According to SevenNet-0 (machine-learned potential), tetragonal intermetallic Mg2Ni2Sn (space group P4/mbm, no. 127) has a C44 of 36.66 GPa, a ν (Hill average) of 0.389, an isotropic aggregate V_P of 4.522 km s⁻¹, a speed of sound (shear waves, polycrystal) of 1.931 km s⁻¹ and a Debye temperature derived from elastic moduli of 254.9 K.
At the PET-OMAD-S (machine-learned potential) level, tetragonal TiMoC2 (titanium molybdenum carbide) (space group P4/mmm, no. 123) (constrained to the TiZrC2 lattice) shows a C44 of 121.4 GPa, a ν (Hill average) of 0.235, an isotropic aggregate V_P of 7.200 km s⁻¹, a speed of sound (shear waves, polycrystal) of 4.236 km s⁻¹ and a Debye temperature derived from elastic moduli of 620.8 K.
According to SevenNet-l3i5+D3(BJ) (machine-learned potential), rhombohedral Sr2SiCO6 (space group R32, no. 155) has a C44 of 26.20 GPa, a ν (Hill average) of 0.338, an isotropic aggregate V_P of 5.115 km s⁻¹, a speed of sound (shear waves, polycrystal) of 2.530 km s⁻¹ and a Debye temperature derived from elastic moduli of 340.0 K.
According to Stillinger-Weber (force field), trigonal Hg6S5Te (space group P3m1, no. 156) has a C44 of 19.48 GPa, a ν (Hill average) of 0.352, an isotropic aggregate V_P of 3.405 km s⁻¹, a speed of sound (shear waves, polycrystal) of 1.629 km s⁻¹ and a Debye temperature derived from elastic moduli of 183.4 K.
According to PET-OMAD-S (machine-learned potential), trigonal intermetallic Ag9InGaBi (space group P3m1, no. 156) has a C44 of 13.03 GPa.
According to SevenNet-l3i5 (machine-learned potential), tetragonal Nb4NaO5F (space group P4/mmm, no. 123) has a C44 of 24.06 GPa, a ν (Hill average) of 0.330, an isotropic aggregate V_P of 6.349 km s⁻¹, a speed of sound (shear waves, polycrystal) of 3.198 km s⁻¹ and a Debye temperature derived from elastic moduli of 448.9 K.
At the MACE-MPA-0 (machine-learned potential) level, hexagonal Co6HfGe4Si2 (space group P-6m2, no. 187) shows a C44 of 75.24 GPa, a ν (Hill average) of 0.282, an isotropic aggregate V_P of 5.942 km s⁻¹, a speed of sound (shear waves, polycrystal) of 3.272 km s⁻¹ and a Debye temperature derived from elastic moduli of 462.9 K.
At the DFT-PBEsol level, trigonal ordered Hg0.25Cd0.75S0.5Se0.5 (space group P3m1, no. 156) shows a C44 of 13.16 GPa, a ν (Hill average) of 0.371, an isotropic aggregate V_P of 3.614 km s⁻¹, a speed of sound (shear waves, polycrystal) of 1.637 km s⁻¹ and a Debye temperature derived from elastic moduli of 183.9 K.
At the PET-OMat-S (machine-learned potential) level, tetragonal ordered RbIn0.5Ga0.5Se2 (space group I-42m, no. 121) shows a C44 of 6.65 GPa.
According to PET-MAD-S 1.6+D3(BJ) (machine-learned potential), ZrO2 (space group P42/nmc) has a C44 of 33.04 GPa and a ν (Hill average) of 0.314. In the lab, it shows a Poisson's ratio of 0.31 (298 K, partially stabilised with 3 mol% Y2O3).
According to DFT-PBE, Ru (space group Fm-3m) has a C44 of 246.1 GPa, a ν (Hill average) of 0.246, an isotropic aggregate V_P of 6.793 km s⁻¹, a speed of sound (shear waves, polycrystal) of 3.941 km s⁻¹ and a Debye temperature derived from elastic moduli of 540.8 K. As measured, Ru (hcp, P63/mmc) has a Poisson's ratio of 0.25 (298 K, annealed), a longitudinal speed of sound of 6530 m/s (293 K) and a transverse speed of sound of 3740 m/s. As measured, Ru (hexagonal, P63/mmc) has a Debye temperature of 600 K.
According to PET-MAD-S 1.6 (machine-learned potential), Nb5CN4 (space group R-3m) has a C44 of 144.3 GPa, a ν (Hill average) of 0.352, an isotropic aggregate V_P of 6.968 km s⁻¹, a speed of sound (shear waves, polycrystal) of 3.329 km s⁻¹ and a Debye temperature derived from elastic moduli of 501.3 K.
At the vdW-DF2 level, trigonal In2AlSb3 (indium aluminum antimonide) (space group P3m1, no. 156) shows a C44 of 15.45 GPa, a ν (Hill average) of 0.258, a Vickers hardness predicted by an empirical model of 2.634 GPa, an isotropic aggregate V_P of 3.435 km s⁻¹, a speed of sound (shear waves, polycrystal) of 1.962 km s⁻¹ and a Debye temperature derived from elastic moduli of 193.1 K.
According to SevenNet-l3i5 (machine-learned potential), tetragonal ordered Sn0.5Ge0.5O2 (space group P-421m, no. 113) has a C44 of 100.3 GPa, a ν (Hill average) of 0.269, an isotropic aggregate V_P of 7.087 km s⁻¹, a speed of sound (shear waves, polycrystal) of 3.984 km s⁻¹ and a Debye temperature derived from elastic moduli of 590.7 K.
At the GFN1-xTB (tight binding) level, rhombohedral ordered AlP0.5As0.25Sb0.25 (space group R3m, no. 160) shows a C44 of 7.43 GPa, a ν (Hill average) of 0.388, a Vickers hardness predicted by an empirical model of 2.533 GPa, an isotropic aggregate V_P of 5.173 km s⁻¹, a speed of sound (shear waves, polycrystal) of 2.212 km s⁻¹ and a Debye temperature derived from elastic moduli of 264.9 K.
According to rev-vdW-DF2, wurtzite cadmium oxide has a C44 of 16.41 GPa, a ν (Hill average) of 0.424, an isotropic aggregate V_P of 4.298 km s⁻¹, a speed of sound (shear waves, polycrystal) of 1.562 km s⁻¹ and a Debye temperature derived from elastic moduli of 206.7 K. Measurements on CdO (cubic, Fm-3m) find a Debye temperature of 415 K.
At the GFN1-xTB (tight binding) level, hexagonal ordered Si0.5Sn0.5 (space group P-6m2, no. 187) shows a C44 of 19.29 GPa, a ν (Hill average) of 0.348, a Vickers hardness predicted by an empirical model of 3.538 GPa, an isotropic aggregate V_P of 4.745 km s⁻¹, a speed of sound (shear waves, polycrystal) of 2.289 km s⁻¹ and a Debye temperature derived from elastic moduli of 254.5 K.
According to SevenNet-l3i5 (machine-learned potential), rhombohedral Y2Sc2AlN5 (yttrium scandium aluminum nitride) (space group R3m, no. 160) has a C44 of 107.0 GPa, a ν (Hill average) of 0.273, an isotropic aggregate V_P of 7.919 km s⁻¹, a speed of sound (shear waves, polycrystal) of 4.422 km s⁻¹ and a Debye temperature derived from elastic moduli of 635.9 K.
According to PET-OMAD-S+D3(BJ) (machine-learned potential), trigonal zirconium diselenide (space group P-3m1, no. 164) has a C44 of 26.62 GPa and a ν (Hill average) of 0.206.
According to PET-OMat-S (machine-learned potential), Li2Ag4ZnPb (space group R-3m) has a C44 of 12.19 GPa.
At the SevenNet-l3i5 (machine-learned potential) level, tetragonal Ba3TaTi2O9 (barium tantalum titanium oxide) (space group P4/mmm, no. 123) shows a C44 of 89.86 GPa.
At the SevenNet-0 (machine-learned potential) level, hexagonal intermetallic Co2AgTi (space group P-6m2, no. 187) shows a C44 of 39.99 GPa, a ν (Hill average) of 0.382, an isotropic aggregate V_P of 4.797 km s⁻¹, a speed of sound (shear waves, polycrystal) of 2.100 km s⁻¹ and a Debye temperature derived from elastic moduli of 292.9 K.
According to DFT-PBEsol, cubic ordered Sn0.375Si0.625 (space group P-43m, no. 215) has a C44 of 51.87 GPa, a ν (Hill average) of 0.246, a Vickers hardness predicted by an empirical model of 6.315 GPa, an isotropic aggregate V_P of 5.486 km s⁻¹, a speed of sound (shear waves, polycrystal) of 3.185 km s⁻¹ and a Debye temperature derived from elastic moduli of 359.9 K.
At the DFT-PBE level, B2 ruthenium aluminide (space group Pm-3m, no. 221) shows a C44 of 125.9 GPa, a ν (Hill average) of 0.279, an isotropic aggregate V_P of 6.655 km s⁻¹, a speed of sound (shear waves, polycrystal) of 3.687 km s⁻¹ and a Debye temperature derived from elastic moduli of 513.0 K. In the lab, RuAl (Pm-3m) shows a Poisson's ratio of 0.28 (polycrystal, experimental column of Table 8).
At the PET-OMat-S (machine-learned potential) level, hexagonal intermetallic Co4InTl (space group P-6m2, no. 187) shows a C44 of 13.48 GPa.
According to PET-MAD-S 1.6 (machine-learned potential), tetragonal Sr6GeN2S (space group P4/mmm, no. 123) has a C44 of 20.35 GPa.
At the DFT-PBEsol level, lonsdaleite-type tin shows a C44 of 18.53 GPa, a ν (Hill average) of 0.272, a Vickers hardness predicted by an empirical model of 3.432 GPa, an isotropic aggregate V_P of 3.583 km s⁻¹, a speed of sound (shear waves, polycrystal) of 2.004 km s⁻¹ and a Debye temperature derived from elastic moduli of 203.4 K. Measurements on Sn (I41/amd) find a Poisson's ratio of 0.33 (293 K, annealed), a longitudinal speed of sound of 3320 m/s (298 K, rolled) and a transverse speed of sound of 1670 m/s (298 K, rolled). Measurements on Sn (bct, I41/amd) find a Vickers hardness of 5 kgf/mm², or 0.049 GPa (annealed). Measurements on Sn (phase not stated) find a Debye temperature of 195 K (0 K, calorimetric, low-temperature limit).
According to PET-MAD-S 1.6 (machine-learned potential), HfLiGe (space group I4/mmm) has a C44 of 54.15 GPa, a ν (Hill average) of 0.203, an isotropic aggregate V_P of 4.426 km s⁻¹, a speed of sound (shear waves, polycrystal) of 2.701 km s⁻¹ and a Debye temperature derived from elastic moduli of 343.7 K.
According to DFT (LDA), rhombohedral indium sulfide (space group R-3m, no. 166) has a C44 of 19.28 GPa and a ν (Hill average) of 0.262.
According to PET-OMat-S (machine-learned potential), Cs2LiBiI6 (space group P4/mmm) has a C44 of 1.93 GPa.
At the MACE-MPA-0 (machine-learned potential) level, ZrWTe8 (space group P422) shows a C44 of 21.51 GPa.
At the PET-OMat-S (machine-learned potential) level, Sn2Ge5C (space group P3m1) shows a C44 of 29.65 GPa.